Within PET-OMAD-S (machine-learned potential), PbSn2Se2Te (P3m1) is found to have a second-order elastic constant C44 of 41.70 GPa, a Poisson's ratio (Hill) of 0.287, a polycrystalline longitudinal sound velocity of 3.303 km/s, a polycrystalline transverse sound velocity of 1.804 km/s and a θ_D from elastic constants of 196.0 K. Within HSE06 hybrid DFT, IrIn2 (Fddd) is found to have a N(E) within ~0.4 eV of E_F of 0.398 states/eV per atom. Within HSE06 hybrid DFT, trigonal Hg₃Zn₃S₄Se₂ (P3m1, No. 156) (ε = +1.5% along [11-20], all other strain components zero) is found to have a theoretical E_g^dir of 0.677 eV, a strain energy of 1.306 meV per atom and a uniaxial stress (+ tensile, − compressive) of 1.299 GPa. orthorhombic bismuth (Pnma, No. 62) (under 2 GPa) was studied in DFT (PBEsol), where its average volume per atom equals 31.4 Å³ per atom. Experimentally, Bi (R-3m) at ambient pressure has a volume of 35.38 Å³/atom (diffraction). Within DFT (PBEsol), tetragonal Fe₃Pt₂Pd₃ intermetallic (P-4m2, No. 115) (biaxially strained by +3% in the (001) plane) is found to have a cell length a of 3.906 Å, a lattice parameter c of 7.334 Å, a density ρ of 13.01 g cm⁻³, an avg. NN distance r_NN of 2.662 Å, a minimum first-shell distance around Pd of 2.646 Å and a first-shell Pd bond distance (max.) of 2.762 Å. Within r²SCAN+rVV10, trigonal Ge₃S₂Te₄ (P3m1, No. 156) (under 3 GPa) is found to have a cell length a of 3.612 Å, a lattice parameter c of 18.63 Å, a density ρ of 6.252 g cm⁻³, an avg. NN distance r_NN of 2.639 Å, a minimum first-shell distance around Ge of 2.468 Å and a first-shell Ge bond distance (max.) of 2.777 Å. Within DFT-LDA, trigonal calcium lead chloride Ca₂PbCl₆ (P-31c, No. 163) (remark: doubtful: it includes the strain energy of another functional's geometry) is found to have a formation enthalpy of -2.14 eV atom⁻¹. monoclinic indium fluoride In₂F₃ (C2/m, No. 12) was studied in PET-MAD-S 1.6 (machine-learned potential), where its formation enthalpy equals -2.25 eV atom⁻¹. trigonal W₄CoRhAl₆ intermetallic (P-3m1, No. 164) was studied in PET-OMat-S (machine-learned potential) (remark: without LO-TO splitting), where its highest optical phonon frequency at Γ equals 564 cm^-1. Within BEEF-vdW, rhombohedral InGa₃N₂As₂ (R3m, No. 160) (under 8 GPa) is found to have a theoretical electronic band gap of 0.00 eV. monoclinic H₄MnO₂Cl₂ (C2/m, No. 12) (ε_[001] = +3%, uniaxial) was studied in LDA+U (remark: not the ground state), where its m_e* equals 0.44 m_0. monoclinic Hg₂Zn₄SSe₅ (Cm, No. 8) was studied in r2SCAN meta-GGA, where its m_e* equals 0.08 m_0. rhombohedral Si₅GeSn₄ (R3m, No. 160) was studied in PET-MAD-S 1.6 (machine-learned potential), where its wavenumber of the lowest-lying optical phonon at the Brillouin zone centre (negative if imaginary) equals 41.53 cm^-1. Within r²SCAN+SOC, tetragonal niobium titanium phosphide NbTi₃P₂ (I4mm, No. 107) (remark: doubtful: the average over energy may be far from the value at the Fermi level itself, and can even change the other way) is found to have a N(E) within ~0.2 eV of E_F of 0.571 states/eV per atom. thortveitite (Sc2Si2O7) (C2/m) was studied in B3LYP, where its theoretical electronic band gap equals 6.54 eV. Within DFT (PBEsol), orthorhombic La₂Co₂PbGe₃Si₂ (Ima2, No. 46) is found to have an average volume per atom of 18.7 Å³ per atom.